{"formula": "TiZr₂Pb₃O₉", "sg": "Cm, no. 8", "xc": "GGA-PBE", "calculated min. direct gap [eV]": 2.932}
{"formula": "Ga₂InLuO₆", "sg": "Cm, no. 8", "xc": "HSE", "calculated min. direct gap [eV]": 3.491}
{"formula": "InCu₂ScO₄", "sg": "P312, no. 149", "case": "fixed ScCu₂GaO₄ cell", "xc": "PW91", "calculated min. direct gap [eV]": 1.628}
{"formula": "CaF2", "sg": "Fm-3m", "case": "+1% biaxial strain in the (111) plane, other dimensions held", "xc": "HSE06@PBE", "calculated min. direct gap [eV]": 10.01, "measured": "unstrained CaF2 (Fm-3m): smallest direct gap = 12.1 eV (far-UV reflectance)"}
{"formula": "YAlO3", "sg": "Imma", "case": "at 2 GPa", "xc": "GW (G0W0 from PBEsol)", "calculated min. direct gap [eV]": 6.468}
{"formula": "rutile SnO₂", "case": "(001) plane strained biaxially by +1%", "xc": "mBJ", "calculated min. direct gap [eV]": 2.750, "measured": "SnO2 (P42/mnm): band gap = 3.6 eV (n-type)"}
{"formula": "alpha-GeTe", "sg": "R3m", "case": "-1.6% biaxial strain in the (10-10) plane", "xc": "HSE", "calculated min. direct gap [eV]": 0.619}
{"formula": "scheelite-type MoSrO₄", "sg": "I4₁/a, no. 88", "case": "under uniaxial strain of +3% in the [001] direction, other dimensions fixed", "xc": "HSE06@PBE", "calculated min. direct gap [eV]": 5.547}
{"formula": "NbBiBr₈", "sg": "C2/m, no. 12", "case": "(001) plane strained biaxially by -0.75%", "xc": "HSE06@PBE", "calculated min. direct gap [eV]": 1.472}
{"formula": "ordered Hf₀.₅Zr₀.₅O₂", "sg": "P4̄m2, no. 115", "case": "(001) plane strained biaxially by +1.2%", "xc": "HSE06@PBE", "calculated min. direct gap [eV]": 6.156}
{"formula": "1T-HfS₂", "sg": "P3̄m1, no. 164", "xc": "HSE03", "calculated min. direct gap [eV]": 2.490}
{"formula": "RuO₄", "sg": "C2/c, no. 15", "case": "at a pressure of 4 GPa", "xc": "r2SCAN+D3(BJ)", "calculated min. direct gap [eV]": 2.485}
{"formula": "hexagonal BN", "case": "+2% equibiaxial strain in (0001), other strain components zero", "xc": "rVV10", "calculated min. direct gap [eV]": 3.433, "measured": "BN (hexagonal (layered), P63/mmc): smallest direct gap = 6.42 eV (film, 300 K, photocurrent excitation spectroscopy)"}
{"formula": "1T-SnSSe", "case": "(0001) plane strained biaxially by +0.75%", "xc": "MS2", "calculated min. direct gap [eV]": 1.451}
{"formula": "In₂Ca₃As₄", "sg": "Pnnm, no. 58", "case": "(010) plane strained biaxially by -3%", "xc": "HSEsol", "calculated min. direct gap [eV]": 0.930}
{"formula": "CoAs2", "sg": "P21/c", "xc": "GGA-PBEsol", "remark": "doubtful: the gap is so narrow that the bands may be crossed or inverted", "calculated min. direct gap [eV]": 0.230, "measured": "band gap = 0.35 eV (thermal gap, approximate)"}
{"formula": "MgGeN2", "sg": "P3m1", "case": "-1% biaxial strain in the (0001) plane", "xc": "mBJ", "calculated min. direct gap [eV]": 1.289, "measured": "MgGeN2 (Pna21): band gap = 4.28 eV (film, optical transmittance)"}
{"formula": "InYBa₂Se₅", "sg": "Cmc2₁, no. 36", "xc": "PBE0@PBE", "calculated min. direct gap [eV]": 2.699, "measured": "band gap = 2.31 eV (powder, diffuse reflectance)"}
{"formula": "Hf₂ZrBa₃O₉", "sg": "P4/mmm, no. 123", "xc": "HSE06@PBE", "calculated min. direct gap [eV]": 5.430}
{"formula": "TaInO₄", "sg": "Cmc2₁, no. 36", "case": "fixed TlTaO₄ cell", "xc": "HSE06@PBE", "calculated min. direct gap [eV]": 3.166}
{"formula": "TaVO5", "sg": "P2/m", "case": "on the lattice of TaNbO5", "xc": "PBEsol+U", "remark": "doubtful: the gap is so narrow that the bands may be crossed or inverted", "calculated min. direct gap [eV]": 0.501}
{"formula": "TeSe", "sg": "P3₂21, no. 154", "xc": "LDA", "remark": "doubtful: the gap is so narrow that the bands may be crossed or inverted", "calculated min. direct gap [eV]": 0.042, "measured": "Se0.5Te0.5 (alloy, P3121): optical gap = 0.75 eV (approximate, nominal composition, optical absorption)"}
{"formula": "In3Ga2Al3N8", "sg": "P3m1", "xc": "HSE06@PBE", "calculated min. direct gap [eV]": 1.531}
{"formula": "SbScSe₂Te", "sg": "R3m, no. 160", "case": "fixed SbGaSe₂Te cell", "xc": "r2SCAN+D3(BJ)-ATM", "calculated min. direct gap [eV]": 0.534}